HSE06 gives In6WO12 [R-3] (+1.6% isotropic strain within the (10-10) plane) a computed Eg (direct) of 3.653 eV, a ΔE vs. the undeformed cell of 4.643 meV/atom and a mean in-plane normal stress in the tension-positive convention of 3.923 GPa. PBE0@PBE gives Mo4SeTe7 [P3m1] (-1.2% biaxial strain in the (0001) plane) a computed Eg (direct) of 1.736 eV. HSE06 predicts that RuSb4 [C222_1] has a computed Eg (direct) of 0.856 eV. DD-r2SCANH gives HfGeO4 [Cm] a computed Eg (direct) of 6.090 eV. LDA gives Tl2SnCl6 [Fm-3m] (-0.75% isotropic strain within the (001) plane) a computed Eg (direct) of 1.853 eV. revTPSS gives Ag2AlGaSTe3 [P1] a computed Eg (direct) of 0.993 eV. DD-r2SCANH gives Ge4Se3Te [Pm] a computed Eg (direct) of 1.240 eV. HSE06 gives ZnSnSb2 [I-42d] (-1.5% uniaxial strain along [100]) a computed Eg (direct) of 0.449 eV, a ΔE vs. the undeformed cell of 1.093 meV/atom and a tension-positive uniaxial stress of -0.721 GPa. Measurements on unstrained ZnSnSb2 (I-42d) find a band gap of 0.4 eV. B3LYP predicts that CH6F6N3As [R-3m] (under 4.5 GPa) has a computed Eg (direct) of 5.106 eV. HSE06 gives CsKTeF6 [P312] (applied [0001]–[11-20] shear of +3.6%) a computed Eg (direct) of 5.422 eV, a median energy of optical excitations of 12.07 eV, a ΔE vs. the undeformed cell of 0.433 meV/atom and a stress in shear of 0.204 GPa. M08-SO predicts that MgAg2SiTe4 [I-42m] (uniaxial strain ∥ [110]: -1.5%, transverse dimensions constant) has a computed Eg (direct) of 3.010 eV. HSE06+D3 predicts that C3H9ClSi [P2_1/m] (under 0.5 GPa) has a computed Eg (direct) of 7.375 eV. rev-vdW-DF2 predicts that ZrMo2S8 [P-3m1] has a computed Eg (direct) of 0.614 eV. PBEsol predicts that InGa3BP5 [R3m] (-1.5% isotropic strain within the (11-20) plane) (remark: doubtful: the gap is so narrow that the bands may be crossed or inverted) has a computed Eg (direct) of 0.095 eV. PBE0 predicts that MgGaSiN3 [Cc] has a computed Eg (direct) of 5.824 eV. HSE06 gives Ga8P4As3Sb [P3m1] (under uniaxial strain of +2% in the [11-20] direction) a computed Eg (direct) of 0.188 eV. r2SCAN predicts that Ag5F4I [I4/m] (+1.5% isotropic strain within the (001) plane) has a computed Eg (direct) of 1.077 eV. LDA gives AlN [P6_3/mmc] a computed Eg (direct) of 2.666 eV. Measurements on AlN (F-43m) find a smallest direct gap of 5.93 eV (film, spectroscopic ellipsometry). GW (G0W0@r2SCAN) predicts that C8H26Al2N4 [P-1] has a computed Eg (direct) of 6.374 eV. CAM-B3LYP gives Ge3SiC4 [P-6m2] a computed Eg (direct) of 4.785 eV. SCAN+rVV10 gives CaPb2Te3 [P-3m1] a computed Eg (direct) of 1.306 eV. HSE06 predicts that Sb2SO5 [Cm] (under 5 GPa) has a computed Eg (direct) of 4.214 eV. PBEsol gives orthorhombic Bi2Se3 [Pnma] (applied [010]–[001] shear of +0.75%) a computed Eg (direct) of 0.909 eV. Experiment gives unstrained Bi2Se3 (R-3m) an optical gap of 0.29 eV (295 K, onset of interband absorption in infrared transmittance). GW (G0W0@r2SCAN) predicts that C10H10Br2CdN6O2 [P-1] has a computed Eg (direct) of 4.837 eV. LC-ωPBE predicts that C6H12N2O4 [P-1] has a computed Eg (direct) of 10.59 eV. sX-LDA gives CuGa2PS2 [I-4m2] a computed Eg (direct) of 1.525 eV and a directionally averaged hole effective mass (harmonic mean) of 0.349 m0. GW (G0W0@r2SCAN) gives Al2BAs3 [Imm2] (applied [001]–[100] shear of +2.25%) a computed Eg (direct) of 1.828 eV. HSE06 predicts that Mg2PAs3 [Cmc2_1] has a computed Eg (direct) of 1.543 eV and a directionally averaged hole effective mass (harmonic mean) of 0.248 m0. PBEsol predicts that InAlSb2 [R3m] (+2% (0001) biaxial strain, out-of-plane dimension fixed) has a computed Eg (direct) of 0.210 eV. HSE06+D3(BJ) gives ZrSeTe [P6_3mc] (remark: doubtful) a computed Eg (direct) of 0.994 eV. MN12-SX gives VNbO5 [P4/nmm] a computed Eg (direct) of 3.100 eV. TPSS gives SrBi2TiO6 [R3] (at 3 GPa) a computed Eg (direct) of 3.038 eV.